Simulation summary

monoclinic potassium silver selenide K2Ag4Se3 (C2/m)
functional: r2SCAN
volume: 25.1 Å³/atom
observed: volume = 24.69 Å³/atom (diffraction)

monoclinic titanium tantalum carbide Ti2Ta2C3 (C2/m), face: (3 1 -1), rich: C
functional: r2SCAN
surface energy of the lowest termination of (31−1) at the C-rich limit: 2.16 J/m²
work function of the lowest termination of (31−1) at the C-rich limit: 3.89 eV

tetragonal strontium gallium oxide Sr3Ga2O6 (I4/mmm)
functional: r²SCAN+U
formation energy: -2.73 eV/atom

tetragonal Y-Pd-Ga compound YPd5Ga2 (1 1 6) surface (I4/mmm)
functional: r2SCAN
work function: 4.49 eV

Al2SnO4 (Ama2)
functional: HSE06
formation energy: -2.54 eV/atom

spinel magnesium thiochromite
functional: HSE06
computed band gap: 2.41 eV

Pd5Ag2Sb (I4/mmm), (114) surface
functional: RPBE
adsorption energy of whole O2 in RPBE: -0.11 eV

tetragonal Fe-Ni compound Fe4Ni5 (I4/mmm)
functional: r2SCAN
net magnetic moment: 1.73 μB/atom

rhombohedral HoSbTe3 (R3m)
functional: HSE06
remark: 4f levels left out
computed least direct gap: 1.10 eV

rhombohedral Sr3Ta4O12F2 (R-3m)
functional: HSE06
volume: 14.0 Å³/atom

B31AsN32 (Imm2)
functional: r2SCAN
electronic permittivity by r2SCAN: 4.44

rhombohedral zinc hexathiohypodiphosphate (R-3), gap: HSE06
functional: the Bethe-Salpeter equation (on r²SCAN's bands)
binding energy of the lowest singlet exciton by the Bethe-Salpeter equation: 0.322 eV
height of the first bright exciton above the lowest singlet: 126 meV
separation of the lowest singlet from the first that isn't dark: 126 meV
total oscillator strength of the first bright exciton: 0.33 per nm³
best-polarised oscillator strength of the first bright exciton: 0.5 per nm³